First-principles data

Formula	Space group	Case	Theory	Remark	Volume [Å3/atom]	experiment
YCdSi	P-62m	-	r2SCAN	-	21.5	-
SrAg4Sb2	No. 166	-	MS-B86bl	-	23.5	volume = 23.19 Å³/atom (295 K, diffraction)
AlCdSiN3	No. 4	biaxial ε∥ = -3%, (100) plane	PBEsol	-	10.9	-
Pt4Sc2Mg2B	No. 139	-	PBEsol	-	15.9	-
W2TaC2	No. 12	-	PBEsol	-	11.8	-
AlBNP	No. 26	biaxial ε∥ = +3%, (001) plane	PET-OMat-S (machine-learned potential)	-	12.2	-
SnMg3O	No. 221	-	r²SCAN0	-	16.2	-
Ir2CoGa	P4/mmm	-	PBEsol	not the ground state	13.0	-
Ti6N	No. 162	biaxial ε∥ = +1.5%, (0001) plane	MS-PBEl	-	15.9	-
AlPtTa	No. 216	-	EAM (force field)	-	19.0	-
TiSi	No. 123	-	HSE06	-	14.3	-
GaCl3	No. 2	at 1.5 gigapascals	rVV10	-	24.3	GaCl3 (C2/m) at ambient pressure: volume = 29.31 Å³/atom (diffraction)
Ti4W	I4/m	-	EAM (force field)	-	17.3	-
ordered Mg0.5Cd0.25Zn0.25O	No. 115	biaxial ε∥ = +2%, (001) plane	rMS-RPBEl	-	13.4	-
BC8 Si	-	biaxial ε∥ = +1%, (111) plane	vdW-DF2	-	20.7	unstrained Si (Ia-3): volume = 18.26 Å³/atom (diffraction)
Ti4Rh3Au5	C2/m	-	HSE06	-	15.7	-
InBP2	No. 160	under uniaxial strain of -1.2% in the [1-100] direction	PET-OMAD-S (machine-learned potential)	-	17.6	-
In3AgAs2Se2	No. 115	-	PBEsol	-	27.8	-
Ba4Mg4CuAg3	I4mm	-	HSE12s	-	32.8	-
Zn3S2Te	No. 119	-	LDA	-	21.0	-
CdRbCl3	No. 194	-	r²SCAN+D3(BJ)-ATM+SOC	-	28.4	CdRbCl3 (Pnma): volume = 26.90 Å³/atom (diffraction)
MoAl5	P-62m	-	optB88-vdW	-	15.8	MoAl5 (R-3c): volume = 15.47 Å³/atom (diffraction)
ZrSrBa5O8	No. 71	-	PBEsol	-	19.7	-
D022 Ni3V	-	-	HSE06	-	10.8	volume = 11.14 Å³/atom (diffraction)
Ga3Sc2La	No. 123	biaxial ε∥ = +1.6%, (001) plane	PET-OMAD-S (machine-learned potential)	-	20.5	-
CdAg2I4	No. 111	-	PBEsol	-	36.1	-
In3V2	No. 12	-	HSE06	-	19.1	-
Cu2PdSc2	No. 139	-	HSE03	-	16.4	-
Al2RhRu2Ta	No. 99	-	r2SCAN	-	14.2	-
BaRuAs	P4/nmm	-2% biaxial strain in the (001) plane	OFR2	-	27.6	-
LaIr2Zn2B	P4/mmm	-	MACE-MPA-0 (machine-learned potential)	-	16.8	-
chalcopyrite AgInSe2	I-42d	-	PET-OMAD-S (machine-learned potential)	-	27.3	volume = 27.00 Å³/atom (diffraction)